First-principles data

A15 SnV3 by BLYP => volume per atom 15.8 A^3/atom [lab value: volume 15.39 Å³/atom (diffraction)]
inverse spinel TiFe2O4 (Imma) by PBE0 => total magnetic moment per atom 0.00 Bohr magnetons per atom [lab value: TiFe2O4 (spinel, Fd-3m): saturation moment per atom 0.0514 μB]
ZnB12O14(OH)10 (P21/c) by HSE06 => calculated direct gap Eg^dir 7.89 eV
CrNaSi2O6 (C2/c) by r2SCAN+U => bulk elastic modulus 133 GPa [lab value: bulk modulus 134 GPa (with a fitted pressure derivative of 2.0, by high-pressure x-ray diffraction, on a single crystal)]